DFT results

Calculations on ordered In0.5Ga0.5Se [P63mc] with PBE+D3(BJ) yield an elastic stiffness c13 of 11.14 GPa, an elastic stiffness c33 of 38.28 GPa, an elastic stiffness c44 of 8.96 GPa and a polycrystalline Poisson's ratio ν (Hill average) of 0.262.

With DFT (r2SCAN), we obtain for Cr3Re7 [P3m1] a mass density of 17.44 g cm⁻³, a ⟨dNN⟩ of 2.596 Å, a cell length a of 2.739 Å, a c-axis lattice parameter of 21.38 Å and a mean Cr-site bond distance (CN = 12) of 2.635 Å.

Calculations on RbGeBrI2 [Cm] with DFT (PBEsol) yield a volume per atom of 39 Å3/atom.

With DFT (PBEsol), we obtain for bcc wolfram a mass density of 19.42 g cm⁻³, a ⟨dNN⟩ of 2.733 Å, a cell length a of 3.156 Å and a mean W-site bond distance (CN = 8) of 2.733 Å. Experiment gives W (Im-3m) a density of 19400 kg/m³ (298 K) and a = 3.165 Å (cubic, 293 K, asymmetric X-ray film method).

With GFN1-xTB (tight binding), we obtain for GaP (gallium monophosphide) [P63mc] (on the lattice of InP) a bulk elastic modulus of 29 GPa. As measured, unstrained GaP (cubic, F-43m) has a bulk modulus of 89 GPa.

With r2SCAN+rVV10, we obtain for trigonal tellurium (-4.5% uniaxial strain along [1-100]) a lowest zone-center optical phonon frequency (negative if imaginary) of 82.17 cm⁻¹.

Calculations on Ti3PdSi4 [Pm] with DFT (PBEsol) yield an average DOS within approximately ±0.2 eV of the Fermi level of 0.691 states/eV per atom.

Calculations on ordered BiIn0.5Ga0.5O3 [P-3m1] with MS2 yield a calculated Eg^dir of 0.554 eV.

With DFT (PBE), we obtain for wurtzite-derived β-copper(I) gallium oxide a calculated Eg of 0.2 eV. Experimentally, it has a band gap of 1.47 eV (powder, diffuse reflectance absorption edge).

With DFT (PBE), we obtain for CaMgSi (calcium magnesium silicide) [Pnma] (+2.4% uniaxial strain along [001]) a lowest zone-center optical phonon frequency (negative if imaginary) of 120.6 cm⁻¹.

With DFT (LDA), we obtain for ordered NiGe0.625Si0.375 [Pm] (remark: doubtful: it includes the strain energy of another functional's geometry) a formation enthalpy of -0.3 eV atom⁻¹.

Calculations on LaHgAl3 [I4mm] with RPBE (remark: doubtful: it includes the strain energy of another functional's geometry) yield a formation enthalpy of -0.3 eV atom⁻¹.

Calculations on Sn2Ge2SSe3 [Pm] (+3.6% shear strain between [010] and [001]) with mBJ yield a hole eff. mass (directional harmonic avg.) of 0.432 m0.

With DFT (PBE), we obtain for ordered Sn0.25Si0.75O2 [P3] a calculated Eg of 3.3 eV.

With revTPSS, we obtain for ordered CoGe0.5Si0.5 [P4/mmm] (at 8 GPa) an average DOS within approximately ±0.2 eV of the Fermi level of 0.458 states/eV per atom, a spin polarization ratio near the Fermi energy of -14.93 % and a highest spin moment of any atom of 0.510 μ_B.

With DFT (r2SCAN), we obtain for Li3MnNi2O6 [C2/m] a calculated k-mesh bandgap (can be wider than the actual bandgap, values under 0.1 eV given as 0) of 0.00 eV.

Calculations on Li4AgInSn2 [R-3m] with DFT (PBE) yield an average DOS within approximately ±0.2 eV of the Fermi level of 0.334 states/eV per atom.

With PET-OMat-S (machine-learned potential), we obtain for NaVP2S7 [C2] a formation enthalpy of -0.5 eV atom⁻¹.

With DFT (r2SCAN), we obtain for Ca8MnGe2O14 [Imm2] a highest spin moment of any atom of 2.790 μ_B.

With SCAN, we obtain for SrPbZrTiO6 [Pmm2] (-3% uniaxial strain along [001]) a hole eff. mass (directional harmonic avg.) of 0.592 m0.

With DFT (PBEsol), we obtain for Ge2STe [Cm] (-2% biaxial strain in the (100) plane) a hole eff. mass (directional harmonic avg.) of 0.376 m0, an energy relative to the unstrained structure of 6.058 meV/atom and an avg. in-plane stress (+ = tension) of -2.160 GPa.

With DFT (LDA), we obtain for Mn2CoNiGe2 [P-6m2] an average DOS within approximately ±0.2 eV of the Fermi level of 0.845 states/eV per atom, a spin polarization ratio near the Fermi energy of -16.98 % and a highest spin moment of any atom of 2.289 μ_B.

With WC, we obtain for CuSbOSe [R3m] (remark: without LO-TO splitting) a highest-frequency Γ mode without LO–TO splitting of 287 cm⁻¹.

Calculations on A7 elemental antimony (-2% biaxial strain in the (10-10) plane) with DFT (PBE) (remark: doubtful) yield an average DOS within approximately ±0.2 eV of the Fermi level of 0.073 states/eV per atom.